| formula | symmetry | case | method | remark | result | experimental value |
|---|---|---|---|---|---|---|
| TiNi3Al4(100) surface | #139 | film thickness 9.7 Å | r²SCAN+rVV10 | - | electronic density of states near the Fermi level (within about 0.2 eV) 0.581 states/eV per atom; spin polarization near EF 5.75 %; maximum spin magnetic moment on a single atom 1.260 μ_B | - |
| Sr2SnSb2(100) surface | #127 | film thickness 16.4 Å | r²SCAN+SOC | doubtful | electronic density of states near the Fermi level (within about 0.2 eV) 0.266 states/eV per atom | - |
| MnFe3Ni | #107 | - | GGA-PBEsol | - | electronic density of states near the Fermi level (within about 0.2 eV) 1.574 states/eV per atom; spin polarization near EF -23.37 %; maximum spin magnetic moment on a single atom 2.551 μ_B | - |
| Ti2Ru5Al3 | #10 | - | GGA-PBEsol | - | electronic density of states near the Fermi level (within about 0.2 eV) 0.633 states/eV per atom; G_VRH 108.7 GPa; E_Hill 280.9 GPa; Hill-averaged Poisson ratio 0.292; longitudinal wave velocity of the polycrystalline aggregate 6.661 km/s; polycrystalline transverse sound velocity 3.607 km/s | - |
| L12 NbRu3(311) surface | - | film thickness 5.8 Å | r²SCAN | - | electronic density of states near the Fermi level (within about 0.2 eV) 1.199 states/eV per atom | - |
| HfCrP(10-10) surface | #189 | film thickness 5.7 Å | r²SCAN | - | electronic density of states near the Fermi level (within about 0.2 eV) 0.447 states/eV per atom; spin polarization near EF -60.54 %; maximum spin magnetic moment on a single atom 2.529 μ_B | - |
| Hf3Mo2Pd(010) surface | #65 | film thickness 13.7 Å | LDA | - | electronic density of states near the Fermi level (within about 0.2 eV) 1.026 states/eV per atom | - |
| MgZrZn2 | Fm-3m | (110) surface, 20.7 Å film | r²SCAN+D3(BJ) | - | electronic density of states near the Fermi level (within about 0.2 eV) 0.378 states/eV per atom | - |
| La2RhSn4(010) surface | #38 | film thickness 11.5 Å | HSE06 | doubtful: the cell's symmetry or starting geometry may have kept it from a lower structure | electronic density of states near the Fermi level (within about 0.2 eV) 0.550 states/eV per atom | - |
| La3Y2Au3 | - | (001) film, about 11 Å thick (on the ordered crystal's own axes), with Gd for the outermost Y | HSE06 | - | electronic density of states near the Fermi level (within about 0.2 eV) 0.810 states/eV per atom; spin polarization near EF 38.67 %; maximum spin magnetic moment on a single atom 7.421 μ_B | - |
| LaAu3Ge(010) surface | #8 | film thickness 13.0 Å | r²SCAN | - | electronic density of states near the Fermi level (within about 0.2 eV) 0.438 states/eV per atom | - |
| CoCrP2 | P21/m | (010) surface, 10.7 Å film | MS-B86bl | - | electronic density of states near the Fermi level (within about 0.2 eV) 0.523 states/eV per atom; spin polarization near EF -13.10 %; maximum spin magnetic moment on a single atom 1.934 μ_B | - |
| ThCr2Si2-type RbCo2Se2 | - | - | HSE03 | - | electronic density of states near the Fermi level (within about 0.2 eV) 0.149 states/eV per atom; spin polarization near EF -100 %; maximum spin magnetic moment on a single atom 2.330 μ_B | ordered moment = 0.59 μB (single crystal, for Co, SQUID-VSM magnetisation) |
| ScZrS(100) surface | #129 | film thickness 7.2 Å | r²SCAN+SOC | - | electronic density of states near the Fermi level (within about 0.2 eV) 1.063 states/eV per atom | - |
| PdAg(11-20) surface | #187 | film thickness 5.6 Å | r²SCAN-L | - | electronic density of states near the Fermi level (within about 0.2 eV) 0.700 states/eV per atom | - |
| Cr2SbTe6(11-20) surface | #162 | film thickness 7.0 Å | r²SCAN | not the ground state | electronic density of states near the Fermi level (within about 0.2 eV) 0.429 states/eV per atom; spin polarization near EF 92.07 %; maximum spin magnetic moment on a single atom 3.266 μ_B | - |
| Ta4NbC5 | #87 | - | r²SCAN | - | electronic density of states near the Fermi level (within about 0.2 eV) 0.310 states/eV per atom | - |
| Ba2SrCa(11-20) surface | #160 | film thickness 6.2 Å | HSE06 | doubtful: the cells may differ in a second way, such as a distortion that only some of them made, so their differences needn't come from the stated change | electronic density of states near the Fermi level (within about 0.2 eV) 1.560 states/eV per atom | - |
| Cu2GeSSe2 | #44 | - | mBEEF | - | electronic density of states near the Fermi level (within about 0.2 eV) 0.154 states/eV per atom | - |
| BaPtZn3 | #36 | - | HISS | - | electronic density of states near the Fermi level (within about 0.2 eV) 0.445 states/eV per atom | - |
| LaBi2Sb2(001) surface | #63 | film thickness 4.7 Å | HLE17 | - | electronic density of states near the Fermi level (within about 0.2 eV) 0.728 states/eV per atom | - |
| CaIr2GaSi(100) surface | #129 | film thickness 8.2 Å | LDA | - | electronic density of states near the Fermi level (within about 0.2 eV) 0.429 states/eV per atom | - |
| Pd3Zn2Al2(0001) surface | #166 | film thickness 13.6 Å | r²SCAN | - | electronic density of states near the Fermi level (within about 0.2 eV) 0.328 states/eV per atom | - |
| CaZrIr2(110) surface | #123 | film thickness 4.5 Å | HSE06 | - | electronic density of states near the Fermi level (within about 0.2 eV) 0.355 states/eV per atom | - |
| NiNbGe2 | P4/nmm | (101) surface, 10.1 Å film | HSE12s | - | electronic density of states near the Fermi level (within about 0.2 eV) 0.292 states/eV per atom; spin polarization near EF -9.77 %; maximum spin magnetic moment on a single atom 1.062 μ_B | - |
| Ni3Ge | - | (100) film, approx. thickness 9 Å, Pd instead of the outermost Ni | GGA-PBEsol | - | electronic density of states near the Fermi level (within about 0.2 eV) 0.612 states/eV per atom | - |
| NiSnBi | #166 | - | r²SCAN | - | electronic density of states near the Fermi level (within about 0.2 eV) 0.340 states/eV per atom | - |
| V7Cr(100) surface | #139 | film thickness 10.4 Å | GGA-PBEsol | - | electronic density of states near the Fermi level (within about 0.2 eV) 1.503 states/eV per atom | - |
| Mo2RuNi | I4/mmm | - | r²SCAN | - | electronic density of states near the Fermi level (within about 0.2 eV) 0.508 states/eV per atom; Fermi velocity averaged over the Fermi surface 6.524 10⁵ m/s | - |
| Cr2Al(10-10) surface | #164 | film thickness 10.5 Å | GGA-PBEsol | - | electronic density of states near the Fermi level (within about 0.2 eV) 0.821 states/eV per atom; spin polarization near EF -2.50 %; maximum spin magnetic moment on a single atom 1.342 μ_B | - |
| Ti5In2Sb | #139 | - | r²SCAN+SOC | - | electronic density of states near the Fermi level (within about 0.2 eV) 0.803 states/eV per atom | - |
| V3Mo2Ru(110) surface | #123 | film thickness 6.4 Å | r²SCAN | - | electronic density of states near the Fermi level (within about 0.2 eV) 1.048 states/eV per atom | - |